Crystal & Space group & System & Functional & Calculated VBM–CBM gap [eV] & lab value \\
\hline
Sn2GeSTe2 & P3m1 & at 2 GPa & HSE06 & 0.46 & - \\
Ga5P3As2 & Cm & at 1 GPa & HSE06 & 2.08 & GaAs0.4P0.6 (alloy, F-43m) at ambient pressure: band gap 2.1 eV (300 K) \\
HfScAu8Zn2 & No. 2 & - & HSE06 & 0.00 & - \\
MoAl & No. 227 & - & r2SCAN+D3(BJ)-ATM & 0.00 & - \\
RhPd5 & P4/mmm & -3% biaxial strain in the (100) plane & r2SCAN & 0.00 & - \\
Li2TlSbO4 & No. 121 & - & HISS+SOC & 3.28 & - \\
CsKWO2F4 & No. 8 & - & PBEsol+SOC & 2.75 & - \\
Sr2BeSb2 & Cmc21 & - & LDA & 0.00 & - \\
HfPdGe & No. 62 & - & PBEsol & 0.00 & - \\
Ti2Nb2SeS & Imma & +3.38% shear strain between [010] and [001] & HSE12s & 0.00 & - \\
MgBeSn2P4 & No. 82 & - & HSE06 & 1.89 & - \\
hexagonal diamond Si & No. 194 & biaxially strained by +1.5% in the (0001) plane, cell otherwise fixed & rMS-RPBEl & 0.76 & unstrained Si (4H, P63/mmc): optical gap 1.2 eV (single crystal) \\
TiTeH2 & R-3m & - & TM & 0.00 & - \\
Ga7AlN8 & P3m1 & - & SCAN0 & 4.31 & - \\
ordered PbSe0.5S0.5 & No. 123 & - & LDA & 0.00 & PbSe0.5S0.5 (alloy, Fm-3m): band gap 0.33 eV (300 K) \\
AsSBr & No. 2 & under 4 GPa pressure & DD-r2SCANH & 1.73 & AsSBr (phase not stated) at ambient pressure: optical gap 2.67 eV (absorption edge) \\
Ga2AlN2As & No. 156 & - & revTPSS & 0.00 & - \\
LiBaBO3 & No. 12 & - & HSE06 & 5.81 & - \\
Ba2SrSO6 & Fm-3m & at 4.5 GPa & HSE06 & 5.77 & - \\
ordered Sn0.125Ge0.125Si0.75 & No. 111 & - & TASK & 0.54 & - \\
Cu2GeS2Te & Imm2 & +2% uniaxial strain along [010] & HSE06 & 1.11 & - \\
SrAgAl2Si & Imm2 & - & r2SCAN & 0.00 & - \\
MgP2O6 & No. 162 & using the MgAs2O6 cell parameters & HSE12s & 6.10 & - \\
LaNiZnGe2 & No. 119 & using the LaPdZnGe2 cell parameters & HSE06 & 0.00 & - \\
BeMg3S2Se2 & No. 160 & - & PBEsol & 2.62 & - \\
CsRbK2Au2Sb2 & Pm & -1.5% biaxial strain in the (001) plane & PBE0 & 2.16 & - \\
LaNbS4 & No. 15 & - & M06 & 1.81 & - \\
Pb2Sn2CdTe5 & No. 156 & - & r2SCANh & 1.29 & - \\
Ag2VPO6 & No. 12 & under 2 GPa pressure & DD-RSH-CAM+SOC & 4.59 & - \\
ZnInAsSe & No. 160 & -1% equibiaxial strain in (0001) & HSE06 & 0.97 & - \\
TiVNb2O8 & No. 71 & - & r2SCAN & 0.00 & - \\
Mn2Co3Al & Cmmm & - & r2SCAN & 0.00 & - \\